Crystal	Symmetry	Case	Functional	Remark	Heat of formation [eV atom⁻¹]	lab value
SnPt2Te6	P-3m1	-	optB88-vdW	doubtful: it includes the strain energy of another functional's geometry	-0.2	-
Ge2BiTaO6	Amm2	-	DFT (PBEsol)	-	-1.7	-
GeTiO4	Pmn21	-	MACE-MPA-0 (machine-learned potential)	-	-2.5	-
Pt4Ni2Ge3	Amm2	-	optB88-vdW	doubtful: it includes the strain energy of another functional's geometry	-0.3	-
Cu3CrF7	C2/c	-	PBE+U	-	-2.0	-
PbSiGe2	P-4m2	-	revPBE	-	0.2	-
CsRbGeI6	F-43m	-	DFT (PBEsol)	-	-1.0	-
copper aluminum dioxide	P4mm	-	DFT (PBE)	-	-1.3	-
InAlO3	Pm-3m	-	r2SCAN+rVV10	-	-2.2	-
LiCuO	I4/mmm	-	DFT (PBEsol)	-	-1.2	formation enthalpy = -391.1 kJ/mol (powder, 298 K, HCl solution calorimetry at room temperature)
PdNiGe2	P4mm	-	MACE-MPA-0 (machine-learned potential)	-	-0.3	-
ordered Si0.5Sn0.5	I-4m2	-	DFT (PBE)	-	0.4	-
SrSm3Mn4O12	Pm	-	PBE+U	-	-2.9	-
Pb5SSeTe3	I4mm	-	DFT (PBE)	-	-0.4	-
NaSr2SiBr	P4mm	-	DFT (r2SCAN)	-	-0.8	-
ordered HfS0.5Se1.5	P-3m1	P-3m1 order with 12% unlike pairs	DFT (r2SCAN)	doubtful: it includes the strain energy of another functional's geometry	-1.6	-